Computed values

Formula & Space group & System & Method & Remark & Result & experiment \\
\hline
θ-tantalum mononitride & - & - & optB88-vdW & - & density of states at the Fermi level 0.032 states/eV per atom & - \\
Nb2SSeTe2 & P3m1 & - & DFT (LDA) & doubtful: it includes the strain energy of another functional's geometry & formation energy -0.73 eV/atom & - \\
TaNbAsP & Cm & ε_biax = -1.5% in the (010) plane & SevenNet-l3i5 (machine-learned potential) & - & volume 16.8 Å³/atom & - \\
zinc tin oxide (ZnSn3O4) & P4mm & - & revPBE & doubtful: it includes the strain energy of another functional's geometry & formation energy -1.07 eV/atom & - \\
ordered Zr0.125Ti0.875Si & Pmmm & - & DFT-PBEsol & - & density of states within about 0.4 eV of the Fermi level 0.591 states/eV per atom & - \\
K2TeBrF6 & Fm-3m & under an applied pressure of 1 GPa & DFT-r2SCAN & - & density of states within about 0.2 eV of the Fermi level 0.357 states/eV per atom & - \\
hcp Ru & P63/mmc & - & DFT-PBE & - & density of states within about 0.2 eV of the Fermi level 0.812 states/eV per atom; mean Fermi velocity 6.698 10⁵ m/s & - \\
cobalt hafnium niobium silicide (Co4HfNbSi4) & Cmmm & ε_biax = +0.8% in the (010) plane & DFT-PBE & - & density of states within about 0.2 eV of the Fermi level 0.533 states/eV per atom; energy relative to the unstrained cell 1.797 meV/atom; mean in-plane stress, positive in tension 2.732 GPa & - \\
hafnium zirconium titanium nitride (Hf2ZrTi3N6) & Cm & - & DFT-PBEsol & - & shortest distance from Ti to its first shell of neighbours 2.053 Å; longest distance from Ti to its first shell of neighbours 2.297 Å & - \\
InGaP2 & P-4m2 & on the lattice of InAlP2 & HSEsol & - & calculated smallest direct gap 1.739 eV & unstrained Ga0.5In0.5P (alloy, F-43m): band gap = 1.85 eV (direct) \\
hexagonal close-packed niobium metal & - & - & DFT-r2SCAN & - & density of states within about 0.2 eV of the Fermi level 1.321 states/eV per atom; mean Fermi velocity 4.855 10⁵ m/s & - \\
Cs2HF & R-3m & ε = +2.4% along [0001], all other strain components zero & WC & - & calculated band gap 3.02 eV & - \\
ZrSi7C8 & P3m1 & - & PET-OMAD-S (machine-learned potential) & - & volume 11.0 Å³/atom & - \\
wurtzite GaAs & P63mc & +1.2% uniaxial strain along [0001] & MS2 & without LO-TO splitting & highest zone-center phonon frequency 273 cm-1 & GaAs (P63mc): highest zone-centre phonon = 267 cm⁻¹ (nanostructure, Raman scattering at room temperature) \\
tungsten platinum sulfide (WPtS4) & P-6m2 & - & rev-vdW-DF2 & - & volume 18.7 Å³/atom & - \\
lanthanum diantimonide & Cmcm & ε_biax = -1% in the (001) plane & DFT-PBEsol & - & volume 28.1 Å³/atom & - \\
wurtzite MgS & P63mc & +1.6% biaxial strain in the (0001) plane, other dimensions held & DFT-PBEsol & - & calculated band gap 3.11 eV & - \\
Ni-Ga-Bi compound Ni6GaBi & Pmm2 & ε_biax = +3% in the (010) plane & DFT-PBE & - & lattice constant a 4.355 Å; lattice constant b 5.209 Å; lattice constant c 4.642 Å; density 9.947 g/cm³; mean distance to the nearest neighbour 2.525 Å; shortest distance from Ni to its first shell of neighbours 2.451 Å & - \\
HgSb3 & Pm-3m & - & DFT-PBE & doubtful & density of states within about 0.2 eV of the Fermi level 0.715 states/eV per atom; mean Fermi velocity 5.447 10⁵ m/s & - \\
scandium aluminate & C2/m & ε_biax = +0.8% in the (001) plane & DFT-PBEsol & - & lowest optical phonon at the zone centre (negative if imaginary) 109.5 cm⁻¹; mean electronic relative permittivity 3.811; long-wavelength refractive index (mean over directions) 1.952 & - \\
InGaNAs & P3m1 & - & DFT-r2SCAN & doubtful: it includes the strain energy of another functional's geometry & formation energy -0.12 eV/atom & - \\
HfTi2NbSi8 & Amm2 & +1.5% biaxial strain in the (001) plane & DFT-PBEsol & - & density of states within about 0.4 eV of the Fermi level 0.347 states/eV per atom; energy relative to the unstrained cell 6.727 meV/atom; mean in-plane stress, positive in tension 4.776 GPa & - \\
HfPtS2Se2 & P3m1 & - & PBE0@PBE & - & calculated band gap 1.83 eV & - \\
lithium lanthanum lead phosphide (LiLaPbP2) & Pmmm & uniaxially strained by -0.75% along [100] & DFT-PBE & - & longest distance from La to its first shell of neighbours 3.127 Å; mean transverse strain 0.120 % & - \\
magnesium cadmium zinc telluride (Mg3CdZn2Te6) & P3m1 & - & r²SCAN+D4 & - & calculated smallest direct gap 1.631 eV & - \\
ilmenite-type MgSnO3 & R-3 & - & DFT (LDA) & - & hole mass (harmonic mean over directions) 1.808 m_e & - \\
ordered WS1.5Se0.5 & P3m1 & - & PBE+D3(BJ) & - & density 8.361 g/cm³; mean distance to the nearest neighbour 2.430 Å; lattice constant a 3.183 Å; lattice constant c 12.29 Å; mean distance from the W site to its 6 nearest neighbours 2.440 Å & - \\
WTaGeSi3 & P4mm & - & SCAN & - & density of states at the Fermi level 0.211 states/eV per atom & - \\
CrMoN2 & P-3m1 & +2.25% uniaxial strain along [1-100], other dimensions held & PET-OMat-S (machine-learned potential) & - & energy relative to the unstrained cell 5.403 meV/atom; uniaxial stress, positive in tension 8.104 GPa & - \\
AgBiS2 & R-3m & started as P-3m1 & DFT-PBEsol & - & volume 21.2 Å³/atom & AgBiS2 (P-3m1): volume = 22.79 Å³/atom (diffraction) \\
tantalum iridium platinum boride (Ta2Ir3Pt3B2) & P4mm & - & MACE-MPA-0 (machine-learned potential) & - & volume 15.6 Å³/atom & - \\
HfGe3Si2N8 & Pm & - & HSE06@PBE & - & calculated band gap 3.76 eV & - \\